Computed values

Q: What does r²SCAN give for C1 N1 Ti2 V2 (C2/m)?
A: The D(E) averaged from about 0.4 eV below to about 0.4 eV above E$_{F}$ is 0.581 states/eV per atom.

Q: What does PBE+D3(BJ) give for Sb on the Se site (Sb$_{Se}$) (next to 3 Mo) in Mo1 S2 Se2 Ta1 (P3m1) (1 in 8) (remark: doubtful)?
A: The D(E) averaged from about 0.4 eV below to about 0.4 eV above E$_{F}$ is 0.523 states/eV per atom.

Task: estimate the PBE result for a neutral missing Nb atom (v$_{Nb}$) in Nb1 W2 (I4/mmm) (under -1.6% of biaxial strain in the (001) plane, 27-atom cell).
Answer: D(E) averaged from about 0.4 eV below to about 0.4 eV above E$_{F}$ 0.643 states/eV per atom

Q: What does PBE give for SnGeC2 (P21/m)?
A: The D(E) averaged from about 0.4 eV below to about 0.4 eV above E$_{F}$ is 0.072 states/eV per atom and the excess enthalpy over a mechanical mixture of R-3m GeC and R-3m SnC is 32.62 meV per atom.

Task: estimate the r²SCAN result for L12 CoNi$_{3}$ (Pm-3m).
Answer: D(E) averaged from about 0.4 eV below to about 0.4 eV above E$_{F}$ 1.286 states/eV per atom, spin polarization ratio near the Fermi energy -79.94 % and largest local magnetic moment (spin contribution) 1.981 Bohr magnetons
In the lab, CoNi3 (alloy, Fm-3m) shows an ordered moment of 1.9 μB (for Co, neutron diffuse scattering).

Task: estimate the LDA result for Co2 Fe3 Pt1 (P2/m).
Answer: D(E) averaged from about 0.4 eV below to about 0.4 eV above E$_{F}$ 1.036 states/eV per atom, spin polarization ratio near the Fermi energy -52.14 % and largest local magnetic moment (spin contribution) 2.714 Bohr magnetons

Q: What does LDA (VWN) give for Ta3Nb2WC6 (P-62m)?
A: The D(E) averaged from about 0.4 eV below to about 0.4 eV above E$_{F}$ is 0.705 states/eV per atom.

Q: What does PBE give for Mo on the W site (Mo$_{W}$) in C1 N1 Nb1 W1 (P3m1) (1 in 9)?
A: The D(E) averaged from about 0.4 eV below to about 0.4 eV above E$_{F}$ is 0.275 states/eV per atom.